First-principles data

AlBAs$_{2}$ in P$\bar{4}$m2 / PBE / V/N 18.5 Å^3/atom
Fe2Co2PtNi in P4/mmm / EAM (force field) / V/N 11.5 Å^3/atom
LiCoF4 in P21/c / MACE-MPA-0 (machine-learned potential) (remark: not the ground state) / V/N 11.7 Å^3/atom; vs experimental value: volume 10.61 Å³/atom (diffraction)
ScPd$_{5}$I$_{2}$ in I4/mmm / LDA / V/N 19.6 Å^3/atom
CaMgCl$_{4}$ in C2/m / r²SCAN+rVV10 / V/N 24.8 Å^3/atom
Hf2ZrNbO8 in C222 / PBE / V/N 14.1 Å^3/atom
HfZrNbN$_{3}$ in P3m1 / MACE-MPA-0 (machine-learned potential) / V/N 11.6 Å^3/atom
Ta3Nb2Si2C3 in Imm2 / PBEsol / V/N 13.2 Å^3/atom
Cu5Al in P2/m / LDA / V/N 11.5 Å^3/atom
MoGeSi in I4mm / PET-OMAD-S (machine-learned potential) / V/N 14.0 Å^3/atom
pyrite-type PdSe$_{2}$ / PBE / V/N 20.5 Å^3/atom; vs experimental value: PdSe2 (Pbca): volume 21.20 Å³/atom (diffraction)
SrCaSi in Pnma / PET-OMat-S (machine-learned potential) / V/N 30.4 Å^3/atom; vs experimental value: volume 30.63 Å³/atom (diffraction)